Computed values

Mg<sub>2</sub>SeTe in P4/mmm was studied in DFT-LDA, where its average volume per atom equals 22.4 Å3/atom.
Ag<sub>3</sub>Sc<sub>2</sub> in I4/mmm (at a pressure of 5 GPa) was studied in mBEEF, where its average volume per atom equals 18.3 Å3/atom.
LiKO in F-43m was studied in DFT (PBEsol), where its calculated lowest direct bandgap equals 2.705 eV.
Within r²SCAN+rVV10, AlNi<sub>2</sub>Mo in P4/mmm is found to have a calculated E<sub>gap</sub> of 0.00 eV.
Within r2SCAN meta-GGA, MgAg2SiTe4 in I-4 is found to have a heat of formation of -0.34 eV/atom.
Ga<sub>6</sub>P<sub>2</sub>AsSb<sub>3</sub> in P3m1 was studied in PET-MAD-S 1.6 (machine-learned potential), where its G<sub>Hill</sub> equals 36.75 GPa, its aggregate Young's modulus Y (VRH) equals 91.42 GPa, its elastic modulus C<sub>11</sub> equals 111.6 GPa, its elastic modulus C<sub>12</sub> equals 34.70 GPa, its elastic modulus C<sub>13</sub> equals 28.86 GPa and its elastic modulus C<sub>33</sub> equals 127.6 GPa.
Within N12, CsRbPdH2 in R3m is found to have a heat of formation of -0.11 eV/atom.
ZnLiCsTe<sub>2</sub> in I-4m2 was studied in HISS+SOC, where its calculated E<sub>gap</sub> equals 2.41 eV.
LiScS<sub>2</sub> in P3m1 was studied in r2SCAN meta-GGA, where its mass density equals 2.463 g/cc, its average nearest-neighbor distance equals 2.445 angstrom, its unit cell dimension a equals 3.733 angstrom, its length of lattice vector c equals 6.479 angstrom and its average nearest-neighbor distance at the 4-coordinate Li site equals 2.453 angstrom.
Within r2SCAN meta-GGA, GaCdSbS in R3m (-0.8% equibiaxial strain in (11-20)) is found to have an energy difference ΔE with respect to the unstrained lattice of 1.366 meV/atom and a mean in-plane stress σ<sub>∥</sub> (positive = tensile) of -0.891 GPa.
Al<sub>2</sub>SrTe<sub>4</sub> in I422 was studied in r2SCAN meta-GGA, where its elastic modulus C<sub>33</sub> equals 73.19 GPa, its elastic modulus C<sub>44</sub> equals 19.42 GPa, its VRH Poisson's ratio equals 0.247, its longitudinal wave velocity of the polycrystalline aggregate equals 3.254 km s⁻¹, its shear sound speed (polycrystalline) equals 1.885 km s⁻¹ and its elastic Debye temperature θ<sub>D</sub> equals 192.5 K.
Ni<sub>2</sub>YLa<sub>2</sub> in Cmmm was studied in r2SCAN meta-GGA, where its heat of formation equals -0.21 eV/atom.
ZrBiCuS<sub>4</sub> in Imma (at a pressure of 1 GPa) was studied in DFT (PBEsol) (remark: without LO-TO splitting), where its highest phonon wavenumber at q = 0 (without LO–TO splitting) equals 350 cm-1.
Al<sub>2</sub>BP<sub>3</sub> in I-4m2 was studied in DFT (PBEsol), where its average volume per atom equals 17.2 Å3/atom.
Within DFT (PBEsol), In4NPAs2 in P3m1 (+1.5% biaxial strain in the (10-10) plane) (remark: without LO-TO splitting) is found to have a highest phonon wavenumber at q = 0 (without LO–TO splitting) of 478 cm-1.
SrPtTeO6 in P312 (-1.5% biaxial strain in the (0001) plane) was studied in r2SCAN meta-GGA, where its lattice strain perpendicular to the (0001) planes equals 1.662 %.
Within HSE06 hybrid DFT, Cs6H4IBr in C2/m (remark: doubtful: it includes the strain energy of another functional's geometry) is found to have a ΔE<sub>mix</sub> vs. P-3m1 Cs<sub>3</sub>H<sub>2</sub>Br and P-3m1 Cs<sub>3</sub>H<sub>2</sub>I of 2.479 meV/atom.
Within rVV10, C<sub>2</sub>H<sub>3</sub>CuClN in P2<sub>1</sub>/m is found to have a lowest ω<sub>opt</sub>(Γ) (< 0 if imaginary) of 19.78 cm-1.
HfSSe in P3m1 (-2% biaxial strain in the (0001) plane) was studied in PET-OMAD-S+D3(BJ) (machine-learned potential), where its lowest ω<sub>opt</sub>(Γ) (< 0 if imaginary) equals 22.16 cm-1.
MnO<sub>2</sub> in Pnnm (at a pressure of 4.5 GPa) was studied in MACE-MPA-0 (machine-learned potential) (remark: doubtful), where its average volume per atom equals 9.5 Å3/atom. In experiments on MnO2 (P42/mnm) at ambient pressure, the volume is 9.30 Å³/atom (diffraction).
Zn<sub>2</sub>CdMgO<sub>4</sub> in I-42m was studied in HSE06 hybrid DFT, where its calculated E<sub>gap</sub> equals 2.47 eV.
LaTeF in P6<sub>3</sub>/mmc was studied in HSE06 hybrid DFT, where its calculated lowest direct bandgap equals 1.659 eV.
AuLuF<sub>6</sub> in R-3 was studied in HSE06 hybrid DFT, where its calculated E<sub>gap</sub> equals 0.00 eV.
Be<sub>2</sub>Ge<sub>2</sub>P<sub>3</sub>Sb in C2 was studied in PET-OMat-S (machine-learned potential), where its incompressibility equals 71 GPa.